Computed values

Crystal; Space group; Theory; Result; measured
Li2CdGeSe4; I-42m; HSE06; "calculated minimum direct energy gap 2.44 eV; calculated band gap with SOC 2.30 eV"; Li2CdGeSe4 (Pna21): band gap = 2.5 eV (powder, diffuse reflectance)
NaGaGeSe4; I-4; HSE06; "calculated minimum direct energy gap 3.17 eV; calculated band gap with SOC 2.90 eV"; -
ordered Sb2Se2.25S0.75; P-1; HSE06+D3; "calculated minimum direct energy gap 1.49 eV; calculated band gap with SOC 1.34 eV; theoretical density 5.89 g cm⁻³; decomposition energy ΔE_d (compound minus competing phases) 4 meV atom⁻¹"; -
Rb2TcO4; I4/mmm; r2SCAN; calculated minimum direct energy gap 0.12 eV; -